Within DFT-r2SCAN, rhenium ruthenium boride (Re2RuB6) (space group Cmcm) is found to have a bulk modulus of 341 GPa.

LiBa4Ge2ON5 (space group P-1) was studied in DFT-r2SCAN, where its bulk modulus equals 69 GPa.

thallium indium sulfide (TlIn3S3) (space group Pnnm) was studied in DFT-r2SCAN, where its bulk modulus equals 31 GPa.

CdZnInOF5 (space group Cmm2) was studied in r2SCAN+rVV10, where its bulk modulus equals 112 GPa.

Within r2SCAN+rVV10, bismuth rhodium sulfide (BiRh3S6) (space group P-31c) is found to have a bulk modulus of 75 GPa.

PbSi2O6 (space group C2/c) was studied in r2SCAN+rVV10, where its bulk modulus equals 88 GPa.

orthorhombic CaTiO3 (space group Pnma) was studied in DFT-r2SCAN, where its bulk modulus equals 191 GPa. As measured, it has a bulk modulus of 176 GPa.

antiperovskite K3OI was studied in DFT-r2SCAN, where its bulk modulus equals 22 GPa.

tungsten iron boride (W2FeB2) (space group P4/mbm) was studied in DFT-r2SCAN, where its bulk modulus equals 318 GPa.

manganese chromium oxide (Mn3CrO4) (space group Cmmm) was studied in r2SCAN+U, where its bulk modulus equals 148 GPa.

MgAl2S4 (space group I-4) was studied in DFT-r2SCAN, where its bulk modulus equals 45 GPa.

ruthenium tin antimonide (Ru3Sn4Sb3) (space group Im-3m) was studied in DFT-r2SCAN, where its bulk modulus equals 126 GPa.

alpha-NiS (space group P63/mmc) was studied in DFT-r2SCAN, where its bulk modulus equals 113 GPa. In the lab, it shows a bulk modulus of 156 GPa (NiAs type, diamond-anvil powder XRD).

Within r2SCAN+rVV10, strontium cadmium arsenide (SrCd2As2) (space group P-3m1) is found to have a bulk modulus of 55 GPa.

Within DFT-r2SCAN, Pt2SiS2 (space group Pbcn) is found to have a bulk modulus of 134 GPa.

Within DFT-r2SCAN, bismuth cadmium selenide (Bi2CdSe4) (space group Fd-3m) is found to have a bulk modulus of 53 GPa.

A15 Nb3Si (space group Pm-3n) was studied in DFT-r2SCAN, where its bulk modulus equals 185 GPa.

titanium niobium nitride (Ti4NbN4) (space group I4/m) was studied in DFT-r2SCAN, where its bulk modulus equals 264 GPa.

Within DFT-r2SCAN, intermetallic YZr3Mn4Fe16 (space group P-43m) is found to have a bulk modulus of 132 GPa.

Within DFT-r2SCAN, magnesium platinum hydride (Mg2PtH) (space group I4/mcm) is found to have a bulk modulus of 96 GPa.

scandium titanium boride (Sc2Ti3B10) (space group P6/mmm) was studied in DFT-r2SCAN, where its bulk modulus equals 232 GPa.

Within DFT-r2SCAN, LaSeS (space group P21/c) is found to have a bulk modulus of 70 GPa.

delafossite CuGaO2 was studied in r2SCAN+D4, where its bulk modulus equals 179 GPa. When it is measured, the bulk modulus is 202 GPa (delafossite, powder).

Within DFT-r2SCAN, SnIF (space group P21) is found to have a bulk modulus of 10 GPa.